DFT results

| crystal | space group | case | theory | remark | result | measured |
|---|---|---|---|---|---|---|
| ordered ThNBr0.25Cl0.75 | I4mm | - | EV93 | - | average ε∞ 5.653; zero-frequency electronic refractive index (directional average) 2.377; signed birefringence (nε − nω) -0.209 | - |
| Ga2ZnSTe2Se | P1 | (100) in-plane biaxial strain of +0.8% | DFT (PBEsol) | doubtful | average ε∞ 9.157; zero-frequency electronic refractive index (directional average) 3.026 | - |
| ZnGeAs2 | Pna21 | - | r2SCAN meta-GGA | doubtful | average ε∞ 12.43; zero-frequency electronic refractive index (directional average) 3.525 | ZnGeAs2 (I-42d): refractive index 3.5 (experimental value quoted from a compilation) |
| Zn2CdTe3 | Cc | (001) in-plane biaxial strain of -0.75% | DFT (PBEsol) | doubtful | average ε∞ 9.068; zero-frequency electronic refractive index (directional average) 3.011 | - |
| GaCa3AsO3 | P6_3/mmc | - | DFT (PBEsol) | doubtful | average ε∞ 6.632; zero-frequency electronic refractive index (directional average) 2.575 | - |
| ZnHfO3 | R3c | - | HLE16 | - | average ε∞ 4.127; zero-frequency electronic refractive index (directional average) 2.031; signed birefringence (nε − nω) -0.016 | - |
| Na3AlP2 | Ibam | - | DFT (PBEsol) | - | average ε∞ 6.647; zero-frequency electronic refractive index (directional average) 2.578 | - |
| HgSrKAs | F-43m | - | DFT (PBEsol) | doubtful | average ε∞ 19.64; Tr(κL)/3 at 300 K 0.626 W/(m K); orientation-averaged phonon thermal conductivity at 300 K for isotopically pure material 0.628 W/(m K); zero-frequency electronic refractive index (directional average) 4.432 | - |
| BiSbOS2 | Ima2 | - | DFT (PBEsol) | doubtful | average ε∞ 15.18; zero-frequency electronic refractive index (directional average) 3.897 | - |
| B3 beryllium telluride | - | - | DFT-LDA | - | average ε∞ 7.581; zero-frequency electronic refractive index (directional average) 2.753; signed birefringence (nε − nω) 0.000 | electronic permittivity 6.9, refractive index 2.65 (at 589 nm) |
| Zn2SiO4 (zinc silicate) | I-42d | under 9 GPa | PBEsol+D3(BJ) | - | average ε∞ 3.434; zero-frequency electronic refractive index (directional average) 1.853; signed birefringence (nε − nω) -0.021 | Zn2SiO4 (rhombohedral, R-3) at ambient pressure: size of the birefringence 0.02; Zn2SiO4 (willemite, R-3) at ambient pressure: refractive index 1.7 (single crystal, at 589 nm, single value for birefringent crystal) |
| NbLiTe2 | P6_3/mmc | - | DFT (PBEsol) | doubtful | average ε∞ 15.57; zero-frequency electronic refractive index (directional average) 3.947 | - |
| ScMgNO | P4/mmm | - | DFT (PBEsol) | doubtful: two programs disagree under PBEsol | average ε∞ 9.095; zero-frequency electronic refractive index (directional average) 3.016 | - |
| Al3BAs4 | Pmm2 | - | DFT (PBEsol) | doubtful | average ε∞ 10.75; zero-frequency electronic refractive index (directional average) 3.279 | - |
| ordered HfSi0.5Ge0.5O4 | C222 | - | r²SCAN+D3(BJ) | - | average ε∞ 3.781; zero-frequency electronic refractive index (directional average) 1.944 | - |
| MgSnO3 (magnesium metastannate) | P2_1/m | - | DFT (PBEsol) | - | average ε∞ 3.543; zero-frequency electronic refractive index (directional average) 1.882 | - |
| YK2O6Br | Fm-3m | in the K2YO6I lattice | r2SCAN meta-GGA | doubtful | average ε∞ 3.941; zero-frequency electronic refractive index (directional average) 1.985 | - |
| TiRb2Br4Cl2 | I4/mmm | - | DFT-LDA | - | average ε∞ 3.974; zero-frequency electronic refractive index (directional average) 1.993 | - |
| zinc-blende beryllium selenide | F-43m | - | r²SCAN+D3(BJ) | - | average ε∞ 5.591; zero-frequency electronic refractive index (directional average) 2.365; signed birefringence (nε − nω) 0.000 | electronic permittivity 6.1 |
| Cu2MgSiS2Te2 | C2 | - | EV93 | - | average ε∞ 7.851; zero-frequency electronic refractive index (directional average) 2.802 | - |
| SnScIO6 | P312 | - | DFT (PBEsol) | doubtful | average ε∞ 6.085; zero-frequency electronic refractive index (directional average) 2.467 | - |
| ordered CoPSe0.25S0.75 | R3 | - | LDA+U | - | average ε∞ 18.42; zero-frequency electronic refractive index (directional average) 4.292 | - |
| Li3BrCl2 | Imm2 | - | DFT (PBEsol) | - | average ε∞ 2.650; zero-frequency electronic refractive index (directional average) 1.628 | - |
| Zn2CdBeSe4 | R3m | - | r²SCAN+D3(BJ)-ATM | - | average ε∞ 6.257; zero-frequency electronic refractive index (directional average) 2.501 | - |
| ZnSr2O2Br2 | C2/m | (100)-plane biaxial strain: +1%, cell clamped out of plane | r²SCAN+D3(BJ)-ATM | - | average ε∞ 3.465; zero-frequency electronic refractive index (directional average) 1.861 | - |
| CaCdAsH | P63mc | +0.5% uniaxial strain along [11-20] | DFT (PBEsol) | doubtful | average ε∞ 9.668; zero-frequency electronic refractive index (directional average) 3.109 | - |
| GaCs3F6 | P-1 | - | DFT (PBEsol) | - | average ε∞ 2.374; zero-frequency electronic refractive index (directional average) 1.541 | - |
| RbMgSb | P4/nmm | at 1 GPa | DFT-LDA | doubtful | average ε∞ 7.780; zero-frequency electronic refractive index (directional average) 2.789 | - |
| BiLuBa2O6 | Fm-3m | - | DFT-LDA | - | average ε∞ 5.016; zero-frequency electronic refractive index (directional average) 2.240; signed birefringence (nε − nω) 0.000 | - |
| ordered In0.6Al0.4N | Imm2 | - | r2SCAN meta-GGA | doubtful | average ε∞ 6.054; zero-frequency electronic refractive index (directional average) 2.460 | - |
| K6O2Se | P-31m | - | DFT (PBEsol) | doubtful | average ε∞ 3.456; zero-frequency electronic refractive index (directional average) 1.859 | - |
| Al3GaC2O2 | Fmm2 | +1.6% uniaxial strain along [010] | DFT (PBEsol) | doubtful | average ε∞ 5.901; zero-frequency electronic refractive index (directional average) 2.429 | - |